Calculations on body-centered cubic niobium with WC yield a DOS within ~0.2 eV of EF of 1.486 states/eV per atom and a mean Fermi velocity ⟨vF⟩ of 5.696 10⁵ m/s.

Calculations on yttrium nitride (space group P63/mmc) (started as NiAs type) with WC (remark: doubtful: it includes the strain energy of another functional's geometry) yield an energy relative to the rock-salt phase of 363.9 meV/atom.

Calculations on ordered Sn0.2Ge0.8S0.2Te0.8 (space group R3m) (+1% uniaxial strain along [11-20]) with rev-vdW-DF2 yield an a-axis lattice constant of 4.194 Å, a unit cell dimension c of 53.27 Å, a crystallographic density Dx of 5.807 g/cc, an average nearest-neighbor distance of 2.820 Å, a smallest first-neighbour distance of tellurium of 2.838 Å and a longest Te–X distance (X = first-shell neighbor) of 3.222 Å.

Calculations on α-magnesium with PBE yield a V/N of 23 A^3/atom. In the lab, Mg (P63/mmc) shows a volume of 23.79 Å³/atom (diffraction).

Calculations on ordered GaP0.25As0.75 (space group Pm) (at 1.5 GPa) with GFN1-xTB (tight binding) yield a V/N of 23 A^3/atom.

Calculations on PtSn2Se6 (space group P-3m1) (at 1.5 GPa) with rev-vdW-DF2 yield a theoretical band gap of 0.0 eV.

Calculations on TaSbO5 (space group I4mm) with LDA yield a V/N of 18 A^3/atom.

Calculations on SnPbSr2O6 (space group I4/m) with PBE (remark: doubtful) yield an average ε∞ of 5.838 and a static refractive index n(0) averaged over directions of 2.416.